Computed values

| compound | symmetry | system | functional | remark | result | lab value |
|---|---|---|---|---|---|---|
| CdS2SeTeZn3 | Cm | - | PET-MAD-S 1.6 (machine-learned potential) | - | polycrystalline transverse sound velocity 2.183 km/s; Debye temperature from elastic constants 252.5 K | - |
| wurtzite aluminium arsenide | - | - | HSE | - | calculated bandgap energy 2.44 eV | AlAs (F-43m): band gap = 2.16 eV |
| S6SeSn4Te | R3m | - | GGA-PBEsol | - | VRH shear modulus G 23.19 GPa; Young's modulus E in the Hill approximation 57.98 GPa; highest Γ-point phonon frequency of the simulation cell 298.9 cm⁻¹; mixing energy relative to Sn2S3Se and Sn2S3Te in the R-3m structure 3.183 meV/atom | - |
| vanadium(IV) selenide (VSe2) | P-3m1 | free-standing 2D crystal, 4 monolayers | GGA-PBEsol | - | DOS within ~0.2 eV of EF 0.713 states/eV per atom; spin polarization near the Fermi level -1.17 %; highest spin magnetic moment among all atomic sites 0.369 μ_B | - |
| hexagonal pentaniobium trisilicide | - | neutral niobium-site vacancy (8-fold site), 32-atom simulation cell, Nb-rich chemical potentials | PET-OMAD-S (machine-learned potential) | - | formation energy E_f 2.16 eV | - |
| 6R-tantalum(IV) sulfide | R3m | free-standing 2D crystal, 2 monolayers | PBE+D3(BJ) | - | DOS within ~0.2 eV of EF 0.601 states/eV per atom | - |
| dolomite-type B2O6SnSr | - | indium at the tin position, 1 out of 4 | GGA-PBE | - | net spin magnetization integrated over the cell 1 μ_B; highest spin magnetic moment among all atomic sites 0.054 μ_B | - |
| Mg5O6Zn | P-6m2 | neutral oxygen-site vacancy (site 4 of 4), 36-atom supercell, elemental reference states | r²SCAN | - | formation energy E_f 5.08 eV | - |
| lithium tetrachlorogallate (LiGaCl4) | C2/m | free-standing 2D crystal, 1 ML | PBE+D3(BJ) | - | ionization potential 7.79 eV | - |
| As4K4NiPd | C2/m | - | HSE | - | calculated bandgap energy 1.45 eV | - |
| Al4Ni3 | C2/m | - | EAM (force field) | - | VRH shear modulus G 42.02 GPa; Young's modulus E in the Hill approximation 114.2 GPa | - |
| 1T-tin(IV) selenide | - | free-standing 2D crystal, 4 monolayers | PBE+D3(BJ) | - | cleaving energy 0.38 J m⁻² | - |
| trinickel tetrasulfide (Ni3S4) | Fd-3m | neutral sulfur-site vacancy, cell size N_atoms = 28 | GGA-PBE | - | DOS within ~0.4 eV of EF 0.536 states/eV per atom | - |
| Hf2SSe3 | Pm | free-standing 2D crystal, 1 ML | PBE0@PBE | - | calculated bandgap energy 2.15 eV | bulk Hf2SSe3 (alloy, P-3m1): band gap = 1.35 eV (300 K, optical absorption edge) |
| NbSe8TaV2 | P-1 | - | PET-OMat-S (machine-learned potential) | - | volume 21.4 Å3/atom | - |
| N3NaSi2 | Cmc21 | cadmium at the sodium position, 25% Cd doping | HSE | - | calculated maximum gap around the Fermi energy 2.986 eV; calculated gap between the highest occupied and lowest unoccupied levels 0.000 eV | - |
| GeSi2N4 | P21/m | O substituting for N (site 3 of 4), 1 in 16 | GGA-PBEsol | - | net spin magnetization integrated over the cell 1 μ_B; highest spin magnetic moment among all atomic sites 0.122 μ_B | - |
| C2CaK2O6 | R-3m | sodium at the potassium position, 1 out of 8 | GGA-PBE | - | lattice parameter a 5.410 Å; unit-cell parameter c 18.65 Å; avg. dopant–NN distance (12 neighbors) 2.939 Å; lattice volume change on a per-atom basis -0.299 % | - |
| HfTiS4 | P3m1 | V substituting for Ti, 1 in 4 | PBE0 | - | net spin magnetization integrated over the cell 1 μ_B; highest spin magnetic moment among all atomic sites 1.352 μ_B | - |
| Cd2SSe | Pmn21 | - | PET-OMat-S (machine-learned potential) | - | ΔEf -0.63 eV atom⁻¹ | - |
| SnGeH | - | sheet | DFT-LDA | - | DOS within ~0.2 eV of EF 0.054 states/eV per atom | - |
| O6Sr2TiZr(100) slab | I4/m | 8.4 Å slab | GGA-PBEsol | - | ionization potential 6.09 eV | - |
| HfS3SeTi | P3m1 | neutral sulfur-site vacancy (site 2 of 3), cell size N_atoms = 24 | PBE+D3(BJ) | doubtful: the moment doesn't fit the electron count, so bands are partly filled on this k-mesh | net spin magnetization integrated over the cell 1.067 μ_B; highest spin magnetic moment among all atomic sites 0.132 μ_B | - |
| LiC6 | P6/mmm | (10-10) surface, 11.2 Å film | GGA-PBE | - | work function Φ 5.49 eV | - |